Calculated properties

formula & symmetry & system & method & remark & result & measured \\
\hline
Cd3Zn4S6Se & R3m & - & HSE06 & - & calculated E$_g$ (direct) 2.245 eV & - \\
TiAu2 & I4/mmm & -1.2% biaxial strain in the (100) plane & r²SCAN & - & average volume per atom 16.8 Å3/atom & unstrained TiAu2 (I4/mmm): volume 16.74 Å³/atom (diffraction) \\
TiTaNb & I4mm, #107 & - & r²SCAN & - & average volume per atom 17.7 Å3/atom & - \\
SrCa$_2$As$_2$ & P-3m1, #164 & -1.2% biaxial strain in the (0001) plane & mBEEF & - & calculated energy band gap 2.21 eV & - \\
K2HgBr2Cl2 & C2/m & - & LDA & doubtful: it includes the strain energy of another functional's geometry & excess enthalpy over a mechanical mixture of C2/m K$_2$HgCl$_4$ and C2/m K$_2$HgBr$_4$ 2.447 meV atom⁻¹ & - \\
CeCuOTe & P4/nmm, #129 & - & r²SCAN & - & magnetization M 0.25 μB/atom & - \\
Cd$_2$HgZn$_3$Te$_6$ & P3m1, #156 & - & HSE06 & - & calculated E$_g$ (direct) 1.224 eV & - \\
Ca2Mg3Pd & R-3m & - & PBEsol & doubtful & density of states N(E) averaged over approximately E$_F$ ± 0.2 eV 0.551 states/eV per atom & - \\
NbMo$_6$ & R-3m, #166 & - & GAM & - & density of states N(E) averaged over approximately E$_F$ ± 0.2 eV 0.513 states/eV per atom & - \\
Cu$_3$AuIn$_8$ & Pm-3m, #221 & - & r²SCAN & - & average volume per atom 21.6 Å3/atom & - \\
W2AlGaS8 & Cm & - & rev-vdW-DF2 & - & density of states N(E) averaged over approximately E$_F$ ± 0.4 eV 0.185 states/eV per atom & - \\
InGaPAs & P3m1 & +0.8% biaxial strain in the (10-10) plane & PET-OMAD-S (machine-learned potential) & - & strain energy per atom 1.169 meV atom⁻¹; average in-plane stress (tensile positive) 0.963 GPa & - \\